DFT results

DFT (r2SCAN) predicts that sodalite-type Sr4Al6O12Se has a net spin moment of 0.00 μB per atom. PBE0 gives tetragonal Ag8BiMg16Ga7Te32 (I-42m) a bandgap calculated with the PBE0 hybrid functional of 2.28 eV. hybrid DFT (HSE06) gives SnGe3O8 (Immm) a calculated band gap E_g of 3.37 eV. DFT (r2SCAN) predicts that tetragonal V-Ir compound VIr2 (I41/amd) has a calculated band gap E_g of 0.00 eV. DFT (r2SCAN) predicts that monoclinic Hf5ZrC4N2 (C2/m) has an average volume per atom of 12.3 Å^3/atom. DFT (r2SCAN) predicts that monoclinic Sc6SiSe5 (C2/m) has an average volume per atom of 20.5 Å^3/atom. RPBE gives monoclinic Ni2CuB (nickel copper boride) (C2/m) (remark: on (001)) a C_dl (RPBE) of 18.1 μF/cm² and a potential of zero charge (RPBE) of -0.27 V. DFT (r2SCAN) predicts that triclinic Ba7Sr8YO2(O2)15 (P1) has a ρ of 5.02 g/cm³, an energy relative to competing phases of 52 meV per atom and a cohesion energy of 4.69 eV atom⁻¹. hybrid DFT (HSE06) predicts that tetragonal Al2TeO6 (P42/mnm) has an E_form of -2.22 eV atom⁻¹. r2SCAN+rVV10 gives orthorhombic Yb-Ni-Sn compound YbNiSn (Pnma) an average volume per atom of 19.7 Å^3/atom. In the lab, it shows a volume of 19.56 Å³/atom (diffraction). r2SCAN+U+rVV10 gives monoclinic CrP2O7 (P21) an incompressibility of 69 GPa. DFT (r2SCAN) gives luzonite Ga3AlAs4(210) surface (P-43m) (remark: may be polar) a specific surface energy of 1.05 J/m^2. r2SCAN+U gives Ni7MnTa16O48 (C2/m) a site magnetic moment (max.) of 4.17 Bohr magnetons, a net magnetization of 0.04 T and a min(E_non-FM) − E_FM of -4 meV per magnetic atom. DFT (r2SCAN) predicts that tetragonal HfNi2Si3 (hafnium nickel silicide) (I4/mmm) has an average volume per atom of 13.7 Å^3/atom. hybrid DFT (HSE06) predicts that tetragonal Li10SiP2S12 (P42mc) has a calculated band gap E_g of 3.51 eV. GW (G0W0@r2SCAN) predicts that yttrium gallium garnet (Y3Ga5O12) (start: r²SCAN) has a calculated band gap E_g of 6.05 eV. As measured, Y3Ga5O12 (Ia-3d) has a band gap of 6.6 eV (garnet, 298 K). DFT (r2SCAN) gives YIr2B2 (Fddd) an E_form of -0.84 eV atom⁻¹. DFT (r2SCAN) gives Sc24Ge7N16S (P-6m2) (no spin) a ρ of 4.58 g/cm³, a cohesion energy of 5.96 eV atom⁻¹ and a N(E_F) of 0.249 per eV per atom. DFT (r2SCAN) predicts that monoclinic SnO(SO4) (C2/c) has an average volume per atom of 13.2 Å^3/atom. hybrid DFT (HSE06) gives stannite Cu2BeSnSe4 (I-42m) a calculated direct gap E_g^dir of 0.62 eV and a calculated electronic band gap E_g with SOC included of 0.54 eV. DFT (r2SCAN) gives monoclinic Sr2RhHfO6 (strontium rhodium hafnium oxide) (P21/c) a site magnetic moment (max.) of 0.50 Bohr magnetons, a net magnetization of 0.09 T, a modulus of the electron spin polarization P(E_F) of 100 % and a min(E_non-FM) − E_FM of 23 meV per magnetic atom. GW (G0W0@r2SCAN) gives orthorhombic Mg2SnO4 (magnesium orthostannate) (Pbam) (start: r²SCAN) a calculated band gap E_g of 5.76 eV. r2SCAN+rVV10 gives Ti3CBi (Pm-3m) an E_form of -0.47 eV atom⁻¹. DFT (r2SCAN) predicts that B8 aluminum arsenide(10-10) surface has a specific surface energy of 0.80 J/m^2. DFT (r2SCAN) predicts that orthorhombic Li3IrO4 (lithium iridium oxide) (Cmmm) has a net spin moment of 0.00 μB per atom. r2SCAN+rVV10 predicts that tetragonal Hg4TeSeS2 (I-4) has a ρ of 7.80 g/cm³, an energy relative to competing phases of 39 meV per atom, a cohesion energy of 1.96 eV atom⁻¹ and a N(E_F) of 0.01 per eV per atom. the study of adsorption in HSE06 (starting from r2SCAN's structures) predicts that monoclinic Cu-Zn-Al compound Cu6ZnAl3(010) surface (P21/m) has a hybrid-DFT (HSE06) adsorption energy for *Cl of -0.903 eV. r2SCAN+rVV10 predicts that trigonal LiMn2I6 (lithium manganese iodide) (P-31m) has an average volume per atom of 32.4 Å^3/atom. DFT (r2SCAN) predicts that tetragonal Fe-Al compound Fe7Al (I4/mmm) has an average volume per atom of 11.9 Å^3/atom. hybrid DFT (HSE06) predicts that orthorhombic Mg2ZnSeS2 (Cmc21) has an E_form of -1.32 eV atom⁻¹. HSE06+D3 gives orthorhombic InAsO3 (Pnma) an average volume per atom of 12.2 Å^3/atom. hybrid DFT (HSE06) predicts that triclinic Y16BC7S8 (P-1) has a calculated band gap E_g of 0.11 eV.